First-principles data

| Compound | Symmetry | Case | Theory | Remark | Result | expt. |
|---|---|---|---|---|---|---|
| δ-AuSn | P63/mmc | +3% uniaxial strain along [1-100] | r²SCAN | - | DOS within ~0.2 eV of EF 0.325 states/eV per atom; average Fermi velocity 11.68 10⁵ m/s; energy relative to the unstrained structure 3.317 meV per atom; uniaxial stress (+ tensile, − compressive) 1.439 GPa | - |
| Ge₃S₂Se₄ | No. 156 | - | r²SCAN+rVV10 | without LO-TO splitting | highest phonon wavenumber at q = 0 (without LO–TO splitting) 366 1/cm | - |
| WSSe | R3m | +1.5% biaxial strain in the (0001) plane, other dimensions held | GFN1-xTB (tight binding) | doubtful: it relaxed to a cell whose proportions differ from the given one's by over 8% | lowest zone-center optical phonon frequency (negative if imaginary) 210.5 1/cm | - |
| NaCaLaBr6 | P3 | on the lattice of NaSrLaBr6 | GW (G₀W₀@r²SCAN) | - | computed minimum vertical band gap 6.506 eV | - |
| Ni₃Ge | No. 194 | [11̄00] axis strained uniaxially by -2.4% | r²SCAN | - | cell volume per atom 11 Å³ per atom | - |
| 2H-SiC | P63mc | +2.4% uniaxial strain along [1-100], other dimensions held | LDA | - | energy relative to the unstrained structure 9.114 meV per atom; uniaxial stress (+ tensile, − compressive) 11.91 GPa | - |
| 1T-TaS2 | P-3m1 | -1.2% biaxial strain in the (0001) plane | HSE06+D3(BJ) | without LO-TO splitting | highest phonon wavenumber at q = 0 (without LO–TO splitting) 410 1/cm | unstrained TaS2 (2H, P63/mmc): highest zone-centre phonon 404 cm⁻¹ (single crystal, 300 K, Raman spectroscopy) |
| Sr₃SSe₂ | No. 71 | - | r²SCAN-L | doubtful | electron effective mass m* 0.42 m₀ | - |
| NbRhSi | F-43m | - | r²SCAN | - | ΔEf -0.7 eV per atom | - |
| SnNi | No. 194 | - | r²SCAN | without LO-TO splitting | highest phonon wavenumber at q = 0 (without LO–TO splitting) 258 1/cm | - |
| Y2PdTe | R-3m | - | SevenNet-0 (machine-learned potential) | - | incompressibility 66 GPa | - |
| NbVPd8 | Cmmm | - | r²SCAN | - | DOS within ~0.2 eV of EF 0.963 states/eV per atom | - |
| rock-salt SrSe | - | ε_biax = -1.2% in the (001) plane | mBEEF | - | cell volume per atom 31 Å³ per atom | unstrained SrSe (Fm-3m): volume 30.23 Å³/atom (diffraction) |
| TaScCa₂O₆ | No. 225 | - | G0W0+BSE | - | n(589 nm) with excitonic effects 2.112 | - |
| In3GaP3As | Cm | +2.4% biaxial strain in the (001) plane | PET-MAD-S 1.6 (machine-learned potential) | without LO-TO splitting | highest phonon wavenumber at q = 0 (without LO–TO splitting) 328 1/cm | - |
| Nb₂TaS₆H₃ | No. 8 | at the lattice parameters of TaNb₂Se₆H₃ | HSE06+D3(BJ) | - | computed minimum vertical band gap 2.494 eV | - |
| ordered Sc₀.₅In₀.₅N | No. 160 | - | PBEsol+SOC | doubtful: it includes the strain energy of another functional's geometry | ΔEf -0.9 eV per atom | - |
| BaAs | P-6m2 | - | SG4 | - | lowest zone-center optical phonon frequency (negative if imaginary) 81.87 1/cm | - |
| Ga2BiSbO8 | Cmmm | - | HSE | - | ΔEf -1.4 eV per atom | - |
| AgCdBaGe₂ | No. 119 | - | GGA-PBEsol | - | cell volume per atom 23 Å³ per atom | - |
| Al₆P₃SbAs₂ | No. 8 | - | r²SCAN | without LO-TO splitting | highest phonon wavenumber at q = 0 (without LO–TO splitting) 436 1/cm | - |
| Ba2TlNbO6 | I4/m | - | GGA-PBEsol | - | low-frequency dielectric constant 40 | - |
| ordered GeS₀.₅Te₀.₅ | No. 160 | at a pressure of 6 GPa | r²SCAN+rVV10 | - | cell volume per atom 21 Å³ per atom | - |
| W5MoN6 | P-6m2 | - | PBEsol+DMFT | - | largest long-lived d-shell local moment in the paramagnetic state 0.110 μB; instantaneous d-shell moment (maximum over sites) 1.715 μB; ratio of the quasiparticle effective mass to the band mass 1.032 | - |
| InBiSb₂Se₆ | No. 160 | - | r²SCAN+D3(BJ) | - | calculated density 6.371 g/cm³; mean NN distance 2.807 Å; lattice parameter a 4.042 Å; lattice constant c 57.52 Å; average distance from the Se site to the atoms in its nearest-neighbour shell 2.882 Å | - |
| AsPS₃ | No. 7 | - | LDA | doubtful: it relaxed to a cell whose proportions differ from the given one's by over 8% | cell volume per atom 20 Å³ per atom | - |
| Be₂PN₃ | No. 36 | [001] axis strained uniaxially by +1.5% | GGA-PBEsol | - | energy relative to the unstrained structure 2.908 meV per atom; uniaxial stress (+ tensile, − compressive) 7.910 GPa | - |
| MoSi3C4 | P3m1 | - | r²SCAN | - | DOS within ~0.2 eV of EF 0.160 states/eV per atom | - |
| Ag₆Sc₃Y | No. 38 | - | PET-MAD-S 1.6 (machine-learned potential) | - | ΔEf -0.3 eV per atom | - |
| PtFeF₆ | No. 148 | at the lattice parameters of CuPtF₆ | PBEsol+DMFT | - | largest long-lived d-shell local moment in the paramagnetic state 3.836 μB; instantaneous d-shell moment (maximum over sites) 3.864 μB | - |
| TaInO₄ | No. 12 | - | r²SCAN+D3(BJ) | without LO-TO splitting | highest phonon wavenumber at q = 0 (without LO–TO splitting) 969 1/cm | TaInO4 (P2/c): highest zone-centre phonon 829 cm⁻¹ (powder, Raman scattering) |
| ZnTlAlSeTe3 | P1 | - | GGA-PBEsol | - | cell volume per atom 30 Å³ per atom | - |